1. ZrNbBa2O6 in P4/mmm, tetragonal: r²SCAN elastic constant C33 325.8 GPa, elastic constant C44 84.84 GPa
2. GeGaInTe4 in I-4m2, tetragonal: DFT-LDA average volume per atom 28.2 Å^3/atom
3. Al2GaSb3 in P3m1, trigonal: r²SCAN calculated min. direct gap 0.852 eV
4. chalcopyrite copper aluminium ditelluride: GLLB-SC calculated min. direct gap 2.450 eV [measured: band gap = 2.06 eV (approximate)]
5. Cs3BrI2 in P4/mmm: MACE-MPA-0 (machine-learned potential) lowest optical phonon frequency at Γ (imaginary shown as negative) 19.72 cm⁻¹
6. TiNaRbF6 in F-43m, cubic: GGA-PBE incompressibility 30 GPa
7. ZnKP in P63/mmc, hexagonal, -1% biaxial strain in the (0001) plane: DFT-LDA calculated min. direct gap 0.689 eV
8. ordered CuGa0.5In0.5O2 in P-3m1, trigonal: HSE06+D3(BJ) calculated min. direct gap 3.011 eV
9. ZrSrN2 in R-3m, rhombohedral, -0.8% biaxial strain in the (0001) plane: DFT-LDA length of lattice vector a 3.290 Å, c 17.55 Å, mass density 6.263 g/cm³, avg. NN distance r_NN 2.320 Å, min. N–1NN distance 2.232 Å, longest N bond length in the first coordination shell 2.232 Å [measured: unstrained ZrSrN2 (R-3m): a = 3.373, c = 17.676 Å (powder X-ray diffraction)]
10. MgSnO2, 2D form, +3% uniaxial strain along a shortest lattice vector: GGA-PBE (remark: doubtful) ionization potential (IP) 3.66 eV
11. Au2PbP2 in Cmcm, +0.75% biaxial strain in the (001) plane: GGA-PBEsol calculated band gap 0.00 eV
12. ordered Zr0.5Hf0.5O2 in P-4m2, tetragonal: GGA-PBEsol ΔH_f -3.59 eV/atom
13. wurtzite aluminium antimonide: rev-vdW-DF2 directionally averaged hole effective mass (harmonic mean) 0.200 m_0, Voigt–Reuss–Hill shear modulus 27.69 GPa, E_Hill 70.36 GPa, elastic constant C11 92.03 GPa, elastic constant C12 35.40 GPa [measured: AlSb (F-43m): hole mass = 0.4 m_e, shear modulus = 31.9 GPa; AlSb (zincblende, F-43m): Young's modulus = 79.4 GPa (isotropic polycrystal average)]
14. α-caesium antimony chloride in P321, trigonal, at 4 GPa: GGA-PBEsol ΔV/V_0 -16.27 %
15. NiIrSi in F-43m, cubic: MACE-MPA-0 (machine-learned potential) elastic constant C11 160.1 GPa, elastic constant C12 201.5 GPa, elastic constant C44 -101.7 GPa
16. AlBNP in P3m1, +2% biaxial strain in the (0001) plane: PW91 average volume per atom 12.0 Å^3/atom
17. In6ScBN8 in P-42m: GGA-PBEsol (remark: doubtful) directionally averaged hole effective mass (harmonic mean) 1.515 m_0
18. cubic barium metatitanate, -3% biaxial strain in the (110) plane: GGA-PBE calculated min. direct gap 1.756 eV [measured: unstrained BaTiO3 (Pm-3m): band gap = 3.41 eV (thermal gap from high-temperature equilibrium conductivity (above 600 C), conductivity minimum vs PO2)]
19. WSnLi6S8 in P-42m, tetragonal, on the lattice of Li6GeWS8: GGA-PBE incompressibility 10 GPa
20. W2ZrN3 in Immm, orthorhombic, on the lattice of ZrTi2N3: MS2 mean density of states in a window of roughly ±0.2 eV centred on E_F 0.529 states/eV per atom
21. Pt6CoFe in P4mm, tetragonal: GGA-PBEsol mean density of states in a window of roughly ±0.4 eV centred on E_F 1.210 states/eV per atom, maximum local spin moment 3.213 Bohr magnetons
22. TiZrHfSiO8 in I-4m2, tetragonal: GW (G0W0@PBE) calculated min. direct gap 5.851 eV
23. AsGa2AlN4 in P-42m, tetragonal: PET-OMat-S (machine-learned potential) elastic constant C11 197.4 GPa, elastic constant C12 114.9 GPa, elastic constant C13 113.0 GPa, elastic constant C33 187.1 GPa, elastic constant C44 -130.7 GPa
24. ordered Na0.5Li0.5Cl in P4/mmm, tetragonal, -4.5% biaxial strain in the (001) plane, other dimensions held: B3LYP calculated band gap 7.61 eV